First-principles data

Crystal  Symmetry  System  expt.  Functional  Remark  Result
ScYLa<sub>2</sub>O<sub>6</sub>  Pm, #6  -  -  HSE06  -  calculated widest gap near the Fermi level 5.263 eV; calculated gap between filled and empty levels 5.263 eV
Fr2NaAsBr6  Fm-3m  -  -  PBE0  -  calculated widest gap near the Fermi level 3.992 eV; calculated gap between filled and empty levels 3.992 eV
Al<sub>2</sub>InSc<sub>4</sub>N<sub>7</sub>  Cm, #8  neutral indium antisite on the scandium site (site 1 of 4), cell size N<sub>atoms</sub> = 42  -  HSE06  -  calculated widest gap near the Fermi level 2.271 eV; calculated gap between filled and empty levels 2.271 eV
GaIn<sub>2</sub>P<sub>3</sub>  Pmn2<sub>1</sub>, #31  neutral oxygen interstitial, cell size N<sub>atoms</sub> = 24  -  LDA  -  calculated widest gap near the Fermi level 0.599 eV; calculated gap between filled and empty levels 0.599 eV
Ga<sub>7</sub>PAs<sub>5</sub>Sb  P1, #1  lead replacing gallium (site 3 of 7), substitution level 1/14  -  HSE06  -  calculated widest gap near the Fermi level 0.406 eV; calculated gap between filled and empty levels 0.000 eV
thortveitite-type indium disilicate  -  gallium replacing silicon, substitution level 1/8  -  HSE06  -  calculated widest gap near the Fermi level 2.620 eV; calculated gap between filled and empty levels 1.902 eV; net spin moment of the cell 1 μB; largest spin moment on one atom 0.416 μB
CdPb<sub>2</sub>SeTe<sub>2</sub>  P3m1, #156  sulfur replacing tellurium (next to 6 Pb), substitution level 1/8  -  WC  -  calculated widest gap near the Fermi level 0.361 eV; calculated gap between filled and empty levels 0.361 eV
SnSi<sub>5</sub>C<sub>6</sub>  Pmm2, #25  bismuth replacing tin, substitution level 1/6  -  r2SCAN+SOC  -  calculated widest gap near the Fermi level 1.170 eV; calculated gap between filled and empty levels 0.000 eV
CdSnO3  Pnma  Bi substituting for Sn, 12.5% Bi  undoped CdSnO3 (Pnma): band gap 3.0 eV (powder)  PBEsol  -  calculated widest gap near the Fermi level 0.935 eV; calculated gap between filled and empty levels 0.000 eV
orthorhombic calcium titanate  Pnma, #62  tantalum replacing titanium, doped with 12.5% tantalum  undoped CaTiO3 (Pnma): band gap 3.6 eV (approximate)  r2SCAN  -  calculated widest gap near the Fermi level 2.966 eV; calculated gap between filled and empty levels 0.000 eV
InGa2P3  P2  -  -  HSE06  -  calculated widest gap near the Fermi level 2.025 eV; calculated gap between filled and empty levels 2.025 eV
TaNiO<sub>4</sub>  I4<sub>1</sub>md, #109  neutral hydrogen interstitial, cell size N<sub>atoms</sub> = 36  -  HISS  -  calculated widest gap near the Fermi level 1.078 eV; net spin moment of the cell 7 μB; largest spin moment on one atom 1.635 μB
CuScCaSe<sub>3</sub>  Cmcm, #63  nickel replacing copper, substitution level 1/6  -  optB88-vdW  doubtful  calculated widest gap near the Fermi level 0.449 eV
ZrSr<sub>6</sub>O<sub>8</sub>  Fm-3m, #225  sulfur replacing oxygen (6-fold site), doped with 12.5% sulfur  -  evGW@r2SCAN  -  calculated widest gap near the Fermi level 5.550 eV; calculated gap between filled and empty levels 5.550 eV
GaAl7P8  P3m1  neutral Li interstitial, 48-atom cell  -  r2SCAN  -  calculated widest gap near the Fermi level 1.969 eV; calculated gap between filled and empty levels 0.000 eV
Pb5Sn2Se2Te5  Cm  -  -  r2SCAN  -  calculated widest gap near the Fermi level 0.614 eV; calculated gap between filled and empty levels 0.614 eV
Ca<sub>4</sub>SrS<sub>5</sub>  C2/m, #12  neutral missing sulfur atom (next to 5 Ca and 1 Sr), cell size N<sub>atoms</sub> = 30  -  r2SCAN+D4  -  calculated widest gap near the Fermi level 2.338 eV; calculated gap between filled and empty levels 0.408 eV
Ga<sub>6</sub>InSb<sub>7</sub>  P1, #1  -  -  HSE06  doubtful: the cell isn't fully relaxed  calculated widest gap near the Fermi level 0.868 eV; calculated gap between filled and empty levels 0.868 eV
K2NiF4-type Ca2SiO4  I4/mmm  Pd substituting for Si, 1 in 5  -  DD-r2SCANH  -  calculated widest gap near the Fermi level 4.873 eV; calculated gap between filled and empty levels 4.873 eV
GeNO<sub>2</sub>  Pm, #6  neutral missing oxygen atom (site 3 of 4), cell size N<sub>atoms</sub> = 32  -  LDA  -  calculated widest gap near the Fermi level 2.469 eV; calculated gap between filled and empty levels 2.469 eV
Sn<sub>2</sub>TiZr<sub>2</sub>Se<sub>10</sub>  C2/m, #12  -  -  evGW@r2SCAN  -  calculated widest gap near the Fermi level 0.886 eV; calculated gap between filled and empty levels 0.886 eV
stannite-type HgCu<sub>2</sub>GeS<sub>4</sub>  -  -  HgCu2GeS4 (high-temperature orthorhombic, Pmn21): band gap 1.6 eV  HSE06  -  calculated widest gap near the Fermi level 1.087 eV; calculated gap between filled and empty levels 1.087 eV
zinc molybdate (ZnMoO<sub>4</sub>)  P2/c, #13  rhodium replacing zinc, substitution level 1/4  undoped ZnMoO4 (wolframite, P2/c): band gap 3.22 eV  HSE06  -  calculated widest gap near the Fermi level 1.701 eV; calculated gap between filled and empty levels 0.000 eV; net spin moment of the cell 1 μB; largest spin moment on one atom 0.352 μB
strontium orthogermanate (Sr<sub>2</sub>GeO<sub>4</sub>)  I4/mmm, #139  neutral missing oxygen atom (next to 2 Ge), cell size N<sub>atoms</sub> = 35  -  PBEsol  -  calculated widest gap near the Fermi level 1.651 eV; calculated gap between filled and empty levels 1.651 eV